PBEsol gives ThAu2Al2 (P4/nmm) an average volume per atom of 20 Å³/atom.

PET-OMat-S (machine-learned potential) predicts that Hg2SnS3 (P-3m1) has an elastic constant C44 of 9.48 GPa, a Poisson's ratio (Voigt–Reuss–Hill average) of 0.403, a vL (polycrystal) of 3.186 km s⁻¹, an isotropic aggregate VS of 1.282 km s⁻¹ and a Debye temperature from elastic constants of 153.0 K.

r²SCAN+rVV10 gives CuTa2P3F3 (Cm) a calculated VBM–CBM gap of 0.0 eV.

rVV10 predicts that HfGeSn2O8 (Pmm2) has an average volume per atom of 12 Å³/atom.

WC predicts that tausonite (SrTiO3) has a calculated VBM–CBM gap of 1.9 eV. In experiments on it, the band gap is 3.2 eV (cubic perovskite).

r2SCAN gives BaSrHf2O6 (P4/mmm) (remark: doubtful: it includes the strain energy of another functional's geometry) a formation energy of -3.7 eV/atom.

MACE-MPA-0 (machine-learned potential) predicts that Ga5AlN4P2 (Cm) (biaxially strained by +1% in the (001) plane) has an E_strained − E_unstrained of 1.420 meV per atom and an avg. in-plane stress (+ = tension) of 1.591 GPa.

PBE+D3(BJ) gives Al4S3Se3 (P2/m) (uniaxial strain ∥ [100]: +0.75%) a longest Se–X distance (X = first-shell neighbor) of 2.707 Å and a ⟨ε⊥⟩ of -0.168 %.

LDA gives In2GeSiO7 (Cm) (remark: doubtful: it includes the strain energy of another functional's geometry) a formation energy of -2.2 eV/atom.

LDA gives NaNbO3 (Amm2) an average volume per atom of 12 Å³/atom. Experimentally, NaNbO3 (Pbcm) has a volume of 11.92 Å³/atom (diffraction).

HSE03 gives Al2ZrO5 (Cmcm) a calculated direct band gap of 6.371 eV.

revPBE predicts that CdMgSSe (Pmm2) has an electron band mass of 0.18 m_0.